First-principles data

antiferrodistortive TiSrO3, -2.4% biaxial strain in the (001) plane; GGA-PBE; calculated band gap: 2.06 eV [expt.: unstrained TiSrO3 (perovskite, I4/mcm): band gap = 3.22 eV (single crystal, 8 K, photoluminescence)]